PET-OMAD-S (machine-learned potential) run on wurtzite GaN, (0001) in-plane biaxial strain of +1%, no out-of-plane cell relaxation finished: strain energy per atom = 3.175 meV atom⁻¹, mean in-plane normal stress in the tension-positive convention = 4.335 GPa
rigid-ion Morse (force field) run on SnSiO₄ in F4̄3m (remark: without LO-TO splitting) finished: top zone-centre optical mode = 1030 1/cm
PET-OMat-S (machine-learned potential) run on Co5Ag6Ir in P3m1 finished: V/N = 14.7 A^3/atom
PBE run on SrRuO₃ in I4/mcm, (001) plane strained biaxially by +2% finished: magnetic moment per atom = 0.37 μB/atom; vs experiment: unstrained SrRuO3 (orthorhombic distorted perovskite (GdFeO3 type), Pnma): saturation moment per atom = 0.28 μB (high-field magnetization)